| formula | space group | case | expt. | functional | remark | result |
|---|---|---|---|---|---|---|
| MgAu$_{2}$SiTe$_{4}$ | I$\bar{4}$2m | - | - | HSE06 | - | calculated direct gap E$_{g}$,dir 0.704 eV |
| PdAuSn | R3m | - | - | PET-OMat-S (machine-learned potential) | - | V/N 21.2 Å³ per atom |
| L10 iron platinum | - | P = 2 GPa | FePt (P4/mmm) at ambient pressure: net moment = 1.7 μB/atom | PBEsol | - | magnetic moment per atom 1.59 Bohr magnetons per atom |
| K$_{2}$Li$_{2}$SrP$_{2}$ | R$\bar{3}$m | - | - | MACE-MPA-0 (machine-learned potential) | - | bulk modulus K 17 GPa |
| Co$_{2}$PtNi$_{3}$ | P3m1 | - | - | r²SCAN | - | magnetic moment per atom 1.03 Bohr magnetons per atom |
| Fe$_{3}$Mo | Pm$\bar{3}$n | - | - | PBEsol | - | density of states N(E) averaged over approximately E$_{F}$ ± 0.2 eV 0.606 states/eV per atom; degree of spin polarisation around E$_{F}$ -48.85 %; isotropic shear modulus μ (Hill approximation) 95.16 GPa; VRH-averaged elastic modulus E 251.7 GPa; elastic tensor component C$_{11}$ 461.2 GPa; elastic tensor component C$_{12}$ 123.5 GPa |
| Ba$_{2}$CoZnN | P4/mmm | - | - | HSE06 | - | elastic tensor component C$_{33}$ 238.3 GPa; elastic tensor component C$_{44}$ 20.99 GPa; ν$_{VRH}$ 0.289; longitudinal wave velocity of the polycrystalline aggregate 3.998 km s⁻¹; polycrystalline shear wave velocity 2.176 km s⁻¹; Debye temperature from elastic constants 252.0 K |
| silicon carbide | P3m1 | -2% isotropic strain within the (11$\bar{2}$0) plane | unstrained SiC (alpha, wurtzite, P63mc): electron mass = 0.6 m_e (300 K) | MGGAC | - | electron effective mass 0.36 m0 |
| Ag$_{2}$Cu$_{4}$Pt | Imm2 | - | - | EAM (force field) | without LO-TO splitting | highest optical phonon frequency at Γ 233 1/cm |
| PtRuF$_{6}$ | P312 | with the lattice vectors of NiRuF$_{6}$ | - | PBEsol | - | largest local magnetic moment (spin contribution) 0.121 μB |
| NbOBrI$_{2}$ | C2/m | P = 4 GPa | - | rev-vdW-DF2 | - | calculated energy band gap 0.76 eV |
| BaSr$_{2}$AlO$_{4}$F | I4/mcm | - | - | r2SCAN+D3(BJ)-ATM | - | V/N 14.7 Å³ per atom |
| Au2Sn3Pb | P42/mcm | - | - | LAK | doubtful: it includes the strain energy of another functional's geometry | ΔH$_{f}$ 0.10 eV per atom |
| CaMgZn2Se4 | P1 | - | - | MACE-MPA-0 (machine-learned potential) | - | ΔH$_{f}$ -1.05 eV per atom |
| CuGa2S4 | P-3m1 | - | - | r2SCAN-L | - | density of states N(E) averaged over approximately E$_{F}$ ± 0.2 eV 0.422 states/eV per atom |
| WRu2Pt | Amm2 | -3% biaxial strain in the (001) plane, other dimensions held | - | PBEsol | - | density of states N(E) averaged over approximately E$_{F}$ ± 0.2 eV 0.735 states/eV per atom; strain energy per atom 65.07 meV atom⁻¹; average in-plane normal stress (+ tensile, − compressive) -26.06 GPa |
| Al$_{2}$TaC$_{2}$ | C2/c | - | - | PET-OMAD-S (machine-learned potential) | - | V/N 11.7 Å³ per atom |
| BaMn$_{2}$F$_{6}$ | P$\bar{3}$1m | parallel spins | - | HSE06 | - | magnetic moment per atom 1.11 Bohr magnetons per atom |
| SrHgS$_{2}$O$_{8}$ | R$\bar{3}$ | - | - | SevenNet-l3i5 (machine-learned potential) | - | bulk modulus K 50 GPa |
| KLaTi$_{2}$O$_{6}$ | P4/mmm | - | - | PBEsol | - | V/N 11.8 Å³ per atom |
| ZrMo$_{2}$Se$_{8}$ | P$\bar{3}$m1 | - | - | PET-OMat-S+D3(BJ) (machine-learned potential) | - | V/N 27.3 Å³ per atom |
| CSe | Pnma | P = 1 GPa | - | MS-PBEl | - | electron effective mass 1.08 m0 |
| HfNb$_{2}$P | Cmcm | P = 10 GPa | - | r²SCAN | - | d$_{max}$ from Hf to its first coordination shell 3.444 Å; ΔV/V -4.844 % |
| Ag3BiO4 | Fmm2 | - | - | HISS+SOC | doubtful: so small a gap may close between the k-points | calculated energy band gap 0.10 eV |